Computed values

DFT (LDA) gives ordered Ge0.5Si0.5C (No. 115) a lowest zone-center optical phonon frequency (negative if imaginary) of 285.8 1/cm.
DFT (r2SCAN) gives RbO3Br (No. 160) (-1% biaxial strain parallel to (0001)) (remark: doubtful) a mean nearest-neighbor separation of 1.946 angstrom.
WC predicts that B2 RuZr (No. 221) has a density of states within about 0.2 eV of the Fermi energy of 0.301 states/eV per atom.
PET-OMAD-S (machine-learned potential) gives InKSe2 (No. 140) an E_form of -0.9 eV/atom.
rSCAN gives NaBiSe2 (R-3m) (on the lattice of NaInSe2) a CBM effective mass of 0.20 mₑ.
DFT (LDA) predicts that B3 beryllium selenide has a bulk modulus of 84 GPa. In the lab, BeSe (F-43m) shows a bulk modulus of 92 GPa (zincblende).
DFT (PBE) predicts that α-cristobalite silica has a calculated minimum direct band gap of 5.449 eV. Experiment gives SiO2 (P42/mnm) an optical gap of 8.75 eV (single crystal, 290 K, optical absorption threshold).
PET-MAD-S 1.6 (machine-learned potential) gives 3C-silicon carbide (+1.2% uniaxial strain parallel to [110]) a Tr(κL)/3 at 300 K of 452.5 W/(m·K) and a direction-averaged lattice contribution to the thermal conductivity at 300 K with every element isotopically pure of 513.7 W/(m·K). In experiments on unstrained SiC (β (3C), F-43m), the thermal conductivity is 490 W/(m K) (single crystal, 300 K).
PET-OMAD-S (machine-learned potential) gives layered lithium cobalt oxide a VRH shear modulus G of 89.36 GPa, an aggregate Young's modulus Y (VRH) of 225.0 GPa, a single-crystal elastic constant C11 of 379.8 GPa, a single-crystal elastic constant C12 of 105.5 GPa, a single-crystal elastic constant C13 of 59.87 GPa and a single-crystal elastic constant C33 of 238.1 GPa. As measured, it has a shear modulus of 80 GPa (pulse-echo ultrasound) and a Young's modulus of 198 GPa (pulse-echo ultrasound).
PBEsol+D3 predicts that zinc-blende ZnSe (under 1 GPa pressure) has a calculated energy band gap of 1.3 eV. Experimentally, ZnSe (zincblende, F-43m) at ambient pressure has a band gap of 2.82 eV (direct).
DFT (PBEsol) predicts that B20 AlPt (No. 198) has a length of lattice vector a of 4.868 angstrom, a ρ_calc of 12.79 g/cc and a mean nearest-neighbor separation of 2.596 angstrom. In experiments on it, a = 4.866 Å (FeSi type) and the density is 12.8 g/cm³ (X-ray).
PBE+D3(BJ) gives cubic zinc telluride a CBM effective mass of 0.08 mₑ. Measurements on it find an electron mass of 0.122 m_e (cubic).
PET-OMAD-S (machine-learned potential) gives gamma-VH2 (Fm-3m) (remark: without LO-TO splitting) a top zone-centre optical mode of 1391 1/cm.
DFT (PBEsol) gives Co2RuMo (No. 123) a single-crystal elastic constant C13 of 206.9 GPa, a single-crystal elastic constant C33 of 469.6 GPa, a single-crystal elastic constant C44 of 218.6 GPa, a free-carrier plasma energy averaged over all directions of 5.104 eV, a ħω_p,ab of 4.697 eV and a c-axis unscreened plasma energy of 5.833 eV.
DFT (PBEsol) gives AlBP2 (No. 115) a volume of 16 Å³/atom.
WC gives wurtzite zinc oxide (No. 186) (+1.6% biaxial strain parallel to (0001)) a CBM effective mass of 0.15 mₑ. As measured, unstrained ZnO (P63mc) has an electron mass of 0.28 m_e (density-of-states).